At the MACE-MPA-0 (machine-learned potential) level, a neutral Cu interstitial in SnTe2 in I41/amd (24-atom cell, Sn-rich) shows a ΔE<sub>f</sub> of -0.28 eV.
According to PBE, the (11-20) surface of Zn5S4Se in R3m (5.8 Å film) has a calculated minimum vertical band gap of 2.306 eV.
Measurements on La2O3 (P-3m1) find a band gap of 5.5 eV (optical edge). At the HSE06@PBE level, hexagonal La<sub>2</sub>O<sub>3</sub> shows a calculated bandgap of 5.69 eV.
According to PBE, the orthorhombic Hf3 O8(010) surface in Cmmm (5.6 Å thin film) has an E<sub>vac</sub> − E<sub>F</sub> of 6.61 eV.
At the PBEsol level, a nanosheet of Bi1 S1 Sb1 Te2 shows an electron affinity (EA) of 4.42 eV.
At the r2SCAN level, the tetragonal Co1 Cu1 Ni1(110) surface in I4mm (3.5 Å thin film) shows a D(E) averaged from about 0.2 eV below to about 0.2 eV above E<sub>F</sub> of 0.792 states/eV per atom, a spin polarisation in the vicinity of the Fermi level of -64.09 % and a maximum spin magnetic moment on a single atom of 2.035 Bohr magnetons.
At the r2SCAN level, tetragonal Cu1 Ti2 in I4/mmm shows a D(E) averaged from about 0.4 eV below to about 0.4 eV above E<sub>F</sub> of 0.652 states/eV per atom.
Experiment gives Ge1 O2 (rutile, P42/mnm) a band gap of 4.68 eV. According to rev-vdW-DF2, tetragonal Ge1 O2 in P4<sub>3</sub>2<sub>1</sub>2 has a calculated widest DOS gap near the Fermi level E<sub>F</sub> of 3.025 eV and a calculated E<sub>LUMO</sub> − E<sub>HOMO</sub> of 3.025 eV.
In the lab, bulk GaAs (zincblende, F-43m) shows a band gap of 1.4 eV. At the HSE06 level, the zinc-blende GaAs(110) surface (10.1 Å thin film) shows a calculated bandgap of 1.37 eV.
At the HSE06@PBE level, the orthorhombic Hf2 Mg1 O5(001) surface in Cmcm (5.2 Å thin film) shows an electron affinity (EA) of 1.86 eV.
In the lab, Si (Fd-3m) shows a volume of 20.02 Å³/atom (diffraction). According to LDA, diamond cubic Si in Fd-3m has a volume per atom of 19.9 Å³/atom.
Measurements on Co (Fm-3m) find a mean surface energy of 2.282 J/m² (high temperature, near melting point). According to LDA, the dhcp Co(0001) surface in P6<sub>3</sub>/mmc (4.0 Å thin film) (remark: doubtful: it includes the strain energy of another functional's geometry) has a surface energy σ of 2.65 J/m².
According to PBE, orthorhombic ordered WGe<sub>0.5</sub>Si<sub>1.5</sub> in Amm2 has a D(E) averaged from about 0.4 eV below to about 0.4 eV above E<sub>F</sub> of 0.175 states/eV per atom.
According to PBE+rVV10L, the cubic Lu1 N1(001) surface in Fm-3m (7.1 Å thin film) has an electron affinity (EA) of 3.00 eV.
At the PBE level, a neutral Si vacancy (next to 2 Si, 3 Ti and 4 Zr) in ZrTiSi2 in Pmc21 (32-atom cell) shows an average outward movement of the atoms coordinating the defect site of -0.022 Å and a maximum host-atom displacement Δr<sub>max</sub> of 0.105 Å.
As measured, Hf0.5Ti0.5O2 (orthorhombic, Pbcn) has an optical gap of 3.42 eV (nanostructure, nanocrystalline sputtered film, allowed indirect transition, optical transmission). At the GLLB-SC level, tetragonal ordered Hf<sub>0.5</sub>Ti<sub>0.5</sub>O<sub>2</sub> in I4<sub>1</sub>/a shows a calculated bandgap of 5.55 eV.
According to rev-vdW-DF2, a neutral nitrogen vacancy in orthorhombic B1 N1 in Fmm2 (supercell size: 24 atoms) (remark: doubtful: the moment doesn't fit the electron count, so bands are partly filled on this k-mesh) has a net spin magnetic moment per cell of 0.721 Bohr magnetons and a maximum spin magnetic moment on a single atom of 0.069 Bohr magnetons.
Experiment gives bulk Al2 O3 (hR10, R-3c) a band gap of 8.7 eV (ceramic, >99% purity). At the HSE06@PBE level, the trigonal Al2 O3(0001) surface in P3<sub>1</sub>21 (8.3 Å thin film) shows a calculated minimum vertical band gap of 5.380 eV.
At the PBEsol level, the tetragonal K1 La1 O6 Ti2(100) surface in I-42m (10.9 Å thin film) shows an electron affinity (EA) of 3.77 eV.
According to revPBE, triclinic Nb1 S4 W1 in P1 has a calculated bandgap of 0.00 eV.
According to PBE, trigonal Al2 N4 Sc1 Y1 in P3m1 has a volume per atom of 13.4 Å³/atom.
According to SevenNet-l3i5+D3(BJ) (machine-learned potential), a neutral tantalum vacancy in rhombohedral N3 Nb2 Ta1 in R32 (in-plane strain: -1% biaxial, plane: (0001), cell size: 24 atoms, μ<sub>i</sub> = μ<sub>i</sub>(pure element)) has a ΔE<sub>f</sub> of 4.19 eV.
According to HSE06@PBE, tetragonal ordered AlP<sub>0.25</sub>As<sub>0.75</sub> in I-42m has a calculated bandgap of 2.01 eV.
At the PBE0 level, the (11-20) surface of Sc3InN4 in R-3m (8.0 Å film) shows a calculated minimum vertical band gap of 2.184 eV.